Computed values

Crystal, Space group, System, Functional, Result, observed
Ag2HgGeS3Te, "Cm, No. 8", biaxially strained by -1.5% in the (001) plane, r²SCAN0, computed lowest direct bandgap 1.888 eV; elastic strain energy 1.990 meV per atom; mean in-plane stress σ_∥ (positive = tensile) -0.860 GPa, -
CdP2, "Pna21, No. 33", "+2.4% equibiaxial strain in (001), other strain components zero", HSE06, computed lowest direct bandgap 2.397 eV; elastic strain energy 11.70 meV per atom; mean in-plane stress σ_∥ (positive = tensile) 3.152 GPa, "unstrained CdP2 (P43212): band gap 2.02 eV (single crystal, 293 K)"
SnSi3, "Pmmn, No. 59", biaxially strained by -2.25% in the (010) plane, HSE06, computed lowest direct bandgap 0.584 eV; elastic strain energy 13.27 meV per atom; mean in-plane stress σ_∥ (positive = tensile) -4.122 GPa, -
AlGaTe3, Cc, -1% biaxial strain in the (100) plane, HSE12s, computed lowest direct bandgap 1.438 eV; elastic strain energy 1.215 meV per atom; mean in-plane stress σ_∥ (positive = tensile) -0.622 GPa, -
KTl2TaO4, Cm, -0.5% biaxial strain in the (001) plane, r²SCAN, computed lowest direct bandgap 3.564 eV, -
Li4HF3, "Pm-3m, No. 221", under +2.25% shear between [110] and [001], r²SCAN+D4, computed lowest direct bandgap 7.913 eV, -
Fr6S2IBr, "P-6m2, No. 187", -, HSE06, computed lowest direct bandgap 2.313 eV, -
YSc2InN4, "I-4m2, No. 119", -, HSE06, computed lowest direct bandgap 1.853 eV, -